compound	symmetry	system	lab value	method	remark	atomic volume [A^3/atom]
AlInS3	Cm, #8	-	-	DFT-PBEsol	-	20.6
HfO2	Pca21	-1.6% uniaxial strain along [010]	unstrained HfO2 (P21/c): volume = 11.53 Å³/atom (diffraction)	rev-vdW-DF2	-	10.9
Ni2Pd	C2/c, #15	(010)-plane biaxial strain: -0.8%	-	DFT-PBEsol	-	11.8
Si2GeO6	C222	-3% biaxial strain in the (100) plane	-	rigid-ion Morse (force field)	-	14.5
Pd	Fm-3m, #225	-	volume = 14.71 Å³/atom (diffraction)	GFN1-xTB (tight binding)	-	15.8
α-AlLiO2	R-3m, #166	(0001)-plane biaxial strain: +1.5%	unstrained AlLiO2 (P41212): volume = 10.52 Å³/atom (diffraction)	MACE-MPA-0 (machine-learned potential)	-	8.5
AlGaLi2Ge2	P-4m2, #115	-	-	PET-OMat-S (machine-learned potential)	-	18.3
Ta2ZnO6	C2/m, #12	under 5 GPa pressure	Ta2ZnO6 (Pbcn) at ambient pressure: volume = 11.32 Å³/atom (diffraction)	CHGNet 0.3.0+D3(BJ) (machine-learned potential)	-	11.8
ordered Hf0.5Zr0.5O2	P4/nbm, #125	-	-	SevenNet-0 (machine-learned potential)	-	11.3
Ru3W	Pmmm, #47	-	-	DFT (LDA)	-	13.8
Cr3GaO	Pm-3m	at 10 GPa	-	DFT-PBE	-	10.8
Sn3S5Se	P3m1, #156	-	-	SevenNet-l3i5+D3(BJ) (machine-learned potential)	-	23.2
2H-Si0.5Ge0.5	-	-	-	DFT-PBEsol	-	21.2
HgCdSe2	P3m1	at 2 GPa	-	Stillinger-Weber (force field)	-	26.9
Li2AsBiO6	R3, #146	-	-	r2SCAN+rVV10	-	10.7
Hf2SrBaO6	P4/mmm, #123	(001)-plane biaxial strain: -2%	-	DFT-PBE	-	14.0
Sc2HfMg	Pmm2, #25	under 8 GPa pressure	-	DFT-PBEsol	-	20.1
CdI2-type MgCl2	-	-	volume = 22.68 Å³/atom (diffraction)	DFT (LDA)	-	20.7
NiCoGeSi	Pmn21, #31	(001)-plane biaxial strain: -2.4%	-	DFT-PBE	-	12.4
TaAlSe4	P-6m2, #187	-	-	PBE+D3(BJ)	-	20.9
rutile NbO2	-	-	NbO2 (I41/a): volume = 11.68 Å³/atom (diffraction)	DFT-PBEsol	-	11.6
PbCsBr2I	P4/mmm, #123	(100)-plane biaxial strain: -0.8%	-	PET-OMat-S (machine-learned potential)	-	45.7
Co3TaZr2	Cm, #8	-	-	PET-OMat-S (machine-learned potential)	-	15.9
NiCo2Si6	P-3m1, #164	(0001)-plane biaxial strain: -1.2%	-	DFT-PBE	-	12.7
NiPdGeSi	P4mm, #99	-	-	DFT-PBE	-	14.1
BiMn2SrO6	I4mm, #107	-2.4% axial strain in the [100] direction	-	DFT-PBEsol	-	11.3
Al2Cu2Pt	R3m, #160	-	-	EAM (force field)	doubtful: it relaxed to a cell whose proportions differ from the given one's by over 8%	14.1
MnGa	Pm-3m, #221	-	-	DFT-PBE	not the ground state	14.2
In3Cu2Au	P-3m1, #164	-	-	PET-OMat-S (machine-learned potential)	-	20.7
GaP	R-3m, #166	(11-20)-plane biaxial strain: -0.5%	unstrained GaP (F-43m): volume = 20.24 Å³/atom (diffraction)	GFN1-xTB (tight binding)	-	23.4
NbN	Fm-3m, #225	-	volume = 10.52 Å³/atom (diffraction)	DFT-PBEsol	-	10.6
AlInCu2O4	P2/m, #10	(001)-plane biaxial strain: -1.6%	-	DFT-PBE	-	11.9